Crystal	Symmetry	Case	Theory	Remark	Result	lab value
antifluorite Li2S	-	(110) biaxial strain, ε = +1.2%	DFT (PBE)	-	strain energy per atom 1.087 meV per atom; average in-plane normal stress (+ tensile, − compressive) 1.096 GPa	-
Mn6AgZnN2	P4/mmm	+2.4% uniaxial deformation along [100]	MACE-MPA-0 (machine-learned potential)	-	volume per atom 11.9 Å³ per atom	-
rhombohedral perovskite BiAlO3	-	at 2.5 GPa	RPBE	-	calculated min. direct gap 3.086 eV	-
Ag2InGaSe4	I-4	-	r2SCAN meta-GGA	-	K0 54 GPa	-
Ruddlesden-Popper Sr2SnO4	I4/mmm	+2% biaxial strain in the (001) plane, other dimensions held	DFT (PBEsol)	-	reciprocal of the direction-averaged inverse hole effective mass 1.344 m_0; strain energy per atom 8.787 meV per atom; average in-plane normal stress (+ tensile, − compressive) 4.803 GPa	-
TiSiO4	P2	-	r2SCAN meta-GGA	-	calculated electronic band gap 4.02 eV	-
Cu3Au-type Ni3Pt	-	-	vdW-DF-C09	-	elastic tensor component C44 154.0 GPa; highest spin magnetic moment among all atomic sites 0.674 μB	-
SnO	Cmc21	at 2 GPa	rev-vdW-DF2	-	longest O–X distance (X = first-shell neighbor) 2.419 angstrom; volume change -6.609 %	-
L21 NbRu2Al	-	-	r2SCAN meta-GGA	-	volume per atom 14.7 Å³ per atom	volume 14.43 Å³/atom (diffraction)
YSc4N5	R-3m	-	DFT (PBE)	-	volume per atom 12.2 Å³ per atom	-
WSnS4	P-6m2	at the lattice parameters of WReS4	MS2	doubtful: the gap is so narrow that the bands may be crossed or inverted	calculated electronic band gap 0.11 eV	-
CaZn3O4	Amm2	+2% (010) biaxial strain, out-of-plane dimension fixed	rigid-ion Morse (force field)	-	strain energy per atom 8.714 meV per atom; average in-plane normal stress (+ tensile, − compressive) 4.828 GPa	-